Computed values

Within DFT-PBEsol, calcite-type InBO₃ is found to have a ρ of 5.484 g cm⁻³, a mean nearest-neighbor separation of 1.540 Å, a lattice constant a of 4.856 Å, a unit cell dimension c of 15.45 Å and a mean In-site bond distance (CN = 6) of 2.171 Å. In the lab, it shows a = 4.822, c = 15.438 Å (296 K, diffraction).
LiNaCs₄Sb₂Cl₁₂ (space group I4/mmm) (-1% uniaxial strain along [001]) was studied in PET-OMat-S+D3(BJ) (machine-learned potential), where its E_strained − E_unstrained equals 0.475 meV per atom and its uniaxial stress (+ tensile, − compressive) equals -0.505 GPa.